First-principles data

Cd4Zn4S7Te in Pm by GW (G0W0 from r2SCAN) → calculated width of the largest electronic gap close to E_F 1.406 eV, calculated energy gap between occupied and unoccupied states 1.406 eV
Rh6PtGa in C2/m, neutral Pt antisite on the Rh site (next to 3 Ga, 1 Pt and 8 Rh), periodic cell with 32 atoms by DFT (PBEsol) → near-Fermi-level density of states (DOS, window half-width ≈ 0.4 eV) 1.218 states/eV per atom
Ca2CoSi2O7 in P-421m by r2SCAN+rVV10 → largest single-site spin moment (m_max) 2.526 μB; vs experiment: ordered moment 3.1 μB (melilite (averaged tetragonal structure), single crystal, for Co, 2 K, single-crystal neutron diffraction)
Sr7TaO8 in I4/mmm, dopants on mutually distant sites by DFT (r2SCAN) → calculated width of the largest electronic gap close to E_F 2.403 eV, calculated energy gap between occupied and unoccupied states 0.000 eV
pyrite-type PdN2 in Pa-3, O-for-N substitution, 1 in every 32 substituted by r2SCAN+D3(BJ)-ATM → calculated energy gap between occupied and unoccupied states 0.000 eV
Ga5P4As in I-4m2, (100) facet, 3.9 Å slab by hybrid DFT (HSE06) → calculated band-gap energy 2.5 eV; vs experiment: bulk Ga5P4As (alloy, F-43m): band gap 2.2 eV (300 K)
MgLa2O4 in Cmce, (110) surface, 5.0 Å film by DFT (r2SCAN) → calculated band-gap energy 3.4 eV
AlB2-type NbB2 by HSE12 → near-Fermi-level density of states (DOS, window half-width ≈ 0.4 eV) 0.282 states/eV per atom
Lu2Ni2In in P4/mbm, (100) facet, 3.6 Å slab by DFT (r2SCAN) → mean nearest-neighbour (NN) spacing 2.519 Å, geometric slab thickness excluding atomic radii 2.605 Å, smallest interatomic separation 2.475 Å
TaW2Mo2 in R-3m, (0001) surface, 13.7 Å film by DFT (r2SCAN) → γ_surf 3.3 J/m²
TaAl in I4_1/amd, (100) facet, 9.8 Å slab by HSE03 → work function φ 4.5 eV
YAgCu in I4mm, (110) surface, 12.5 Å film by hybrid DFT (HSE06) → work function φ 3.5 eV
Mg4B15Ge in P1, close pair by DFT (PBEsol) (remark: doubtful) → pair interaction energy (negative = attractive) -0.964 eV
MnFe3Ni in I4mm, (110) facet, 5.9 Å slab by DFT (PBEsol) (remark: doubtful) → total magnetic moment per atom 1.4 Bohr magnetons per atom
wurtzite GaAs in P63mc, W substituting for Ga, 1 in 24 by DFT-LDA (remark: doubtful: the moment doesn't fit the electron count, so bands are partly filled on this k-mesh) → M_tot per cell 1.249 μB, largest single-site spin moment (m_max) 0.711 μB
Ca4Mg in P-42_1c, (001) facet, 15.4 Å slab by hybrid DFT (HSE06) → work function φ 2.8 eV